{"formula": "orthorhombic LaPtSiGe", "sg": "#38", "xc": "r2SCAN meta-GGA", "volume [Å³ per atom]": 20.4}
{"formula": "Pu2AsP", "sg": "P4/mmm", "xc": "HSE12s", "volume [Å³ per atom]": 25.0}
{"formula": "La2BiTe", "sg": "I41/amd", "xc": "PET-MAD-S 1.6 (machine-learned potential)", "volume [Å³ per atom]": 35.5}
{"formula": "monoclinic Y2Ni2Cu3 intermetallic", "sg": "#12", "xc": "r2SCAN+rVV10", "volume [Å³ per atom]": 15.9}
{"formula": "monoclinic Sr2Mg2Zn3AuGa4", "sg": "#8", "xc": "r2SCAN meta-GGA", "volume [Å³ per atom]": 20.8}
{"formula": "orthorhombic Cu2O3 (copper oxide)", "sg": "#43", "xc": "r2SCAN+rVV10", "volume [Å³ per atom]": 9.6}
{"formula": "orthorhombic Ca4ZnCdN4 (calcium zinc cadmium nitride)", "sg": "#65", "xc": "DFT (PBEsol)", "volume [Å³ per atom]": 16.3}
{"formula": "Zr2Ti2PdAu", "sg": "I-4m2", "xc": "HSE06 hybrid DFT", "volume [Å³ per atom]": 18.6}
{"formula": "monoclinic CdZnHg2Se3Te", "sg": "#8", "xc": "DFT (PBEsol)", "volume [Å³ per atom]": 28.4}
{"formula": "tetragonal CaZrP (calcium zirconium phosphide)", "sg": "#129", "xc": "DFT (PBEsol)", "volume [Å³ per atom]": 21.4}
{"formula": "MgAl2Se2S2", "sg": "C2", "xc": "TM", "volume [Å³ per atom]": 22.9}
{"formula": "PtNiGa", "sg": "C2/m", "xc": "MACE-MPA-0 (machine-learned potential)", "volume [Å³ per atom]": 13.6}
{"formula": "tetragonal Zr4CuNi intermetallic", "sg": "#97", "xc": "r2SCAN+rVV10", "volume [Å³ per atom]": 18.4}
{"formula": "rhombohedral SrPtAl2 intermetallic", "sg": "#166", "xc": "DFT (PBEsol)", "volume [Å³ per atom]": 22.5}
{"formula": "orthorhombic CoPd3PtNi4 intermetallic", "sg": "#42", "xc": "DFT (PBEsol)", "volume [Å³ per atom]": 12.5}
{"formula": "monoclinic Co2Hf3Ge4 (cobalt hafnium germanide)", "sg": "#12", "xc": "r2SCAN meta-GGA", "volume [Å³ per atom]": 15.9}
{"formula": "FePd2Cu", "sg": "I4/mmm", "xc": "r2SCAN meta-GGA", "volume [Å³ per atom]": 13.5}
{"formula": "Nb12Ta3Mo", "sg": "Amm2", "xc": "DFT (PBEsol)", "volume [Å³ per atom]": 17.3}
{"formula": "Fe3Co2Pd", "sg": "P4/mmm", "xc": "SevenNet-0 (machine-learned potential)", "volume [Å³ per atom]": 12.4}
{"formula": "hexagonal CaIn2Bi2 intermetallic", "sg": "#194", "xc": "r2SCAN+D3(BJ)", "volume [Å³ per atom]": 33.7}
{"formula": "tetragonal SrMgBi2 intermetallic", "sg": "#139", "xc": "HSE06 hybrid DFT", "volume [Å³ per atom]": 32.0}
{"formula": "orthorhombic K2AgAuS2 (potassium silver gold sulfide)", "sg": "#38", "xc": "HISS", "volume [Å³ per atom]": 25.8}
{"formula": "cubic V12Ga2NiPd intermetallic", "sg": "#202", "xc": "MACE-MPA-0 (machine-learned potential)", "volume [Å³ per atom]": 13.4}
{"formula": "Ti2Pd3", "sg": "Cmcm", "expt.": "volume = 15.33 Å³/atom (diffraction)", "xc": "DFT (PBEsol)", "volume [Å³ per atom]": 15.1}
{"formula": "hexagonal Hf3Co2Li3 intermetallic", "sg": "#189", "xc": "DFT (PBEsol)", "volume [Å³ per atom]": 16.3}
{"formula": "monoclinic Rb2KNaPb4Sb4", "sg": "#8", "xc": "HSE06 hybrid DFT", "volume [Å³ per atom]": 38.5}
{"formula": "monoclinic Hf2TaNbCr2N6", "sg": "#5", "xc": "MACE-MPA-0 (machine-learned potential)", "volume [Å³ per atom]": 10.6}
{"formula": "BaPbRhGe2", "sg": "Fmm2", "xc": "HSE06 hybrid DFT", "volume [Å³ per atom]": 23.5}
{"formula": "monoclinic Cd4ZnHg3Se4Te4", "sg": "#8", "xc": "MACE-MPA-0+D3(BJ) (machine-learned potential)", "volume [Å³ per atom]": 31.4}
{"formula": "orthorhombic Nb6Fe2CuNi intermetallic", "sg": "#42", "xc": "DFT (PBEsol)", "volume [Å³ per atom]": 15.4}
{"formula": "MgLaYAg", "sg": "P4mm", "xc": "r2SCAN meta-GGA", "volume [Å³ per atom]": 27.4}
{"formula": "Ir4CuAl5", "sg": "P4/mmm", "xc": "PET-MAD-S 1.6 (machine-learned potential)", "volume [Å³ per atom]": 13.4}